Computed values

Ti-Ni-Pd compound Ti₂NiPd in P4mm, no. 99 by HSE06 -> volume per atom 14.5 Å^3/atom
Al-Cu compound Al₂Cu in Pmmm, no. 47 by optB86b-vdW -> volume per atom 14.6 Å^3/atom [lab value: Al2Cu (I4/mcm): volume = 14.96 Å³/atom (diffraction)]
titanium aluminum nitride (Ti₂AlN) in R3̄m, no. 166 by LDA -> volume per atom 12.7 Å^3/atom
barium tin sulfide (Ba₃SnS₄) in Pmm2, no. 25, at a pressure of 4 GPa by r²SCAN+SOC -> volume per atom 27.9 Å^3/atom
scandium indium niobium sulfide (ScInNb₂S₈) in P2, no. 3 by MACE-MPA-0+D3(BJ) (machine-learned potential) -> volume per atom 20.3 Å^3/atom
tetragonal SrHfO3 in I4/mcm, -1.5% biaxial strain in the (110) plane by r2SCAN -> volume per atom 13.4 Å^3/atom
Cu2GaAlTe4 in I-4 by MS-B86bl -> volume per atom 27.5 Å^3/atom
indium gallium aluminum arsenide (InGa₅AlAs₇) in R3m, no. 160 by r2SCAN -> volume per atom 23.6 Å^3/atom